First-principles data

1. Ta3W4C3 (001) [#139]: RPBE adsorption energy of whole H2 in RPBE -0.10 eV
2. bixbyite-type aluminum(III) oxide, compare: structure: PBEsol volume in PBEsol 8.84 Å³ per atom, formation energy in PBEsol -3.060 eV per atom [observed: Al2O3 (R-3c): volume = 8.48 Å³/atom (diffraction); Al2O3 (phase not stated): formation enthalpy = -1669.8 kJ/mol (298 K)]
3. Tl2NpO4 [I4/mmm]: r2SCAN net magnetic moment 0.00 μB per atom
4. BaSr2Sn2O7 [P42/mnm]: HSE06 calculated band gap 3.65 eV
5. Co7Ge2 [C2/m]: r2SCAN bulk modulus 192 GPa
6. PdPtSe2 [#14]: HSE06 calculated band gap 1.07 eV
7. delafossite silver indium oxide: HSE06 calculated least direct gap 2.54 eV, calculated band gap with spin-orbit coupling 1.62 eV, density 7.14 g/cm³, energy above competing phases -30 meV/atom [observed: smallest direct gap = 3.0 eV (3-layer polytype, powder, diffuse reflectance), band gap = 1.9 eV (α, delafossite)]
8. Mg(BF4)2 [C2/m]: r2SCAN+rVV10 volume 10.8 Å³ per atom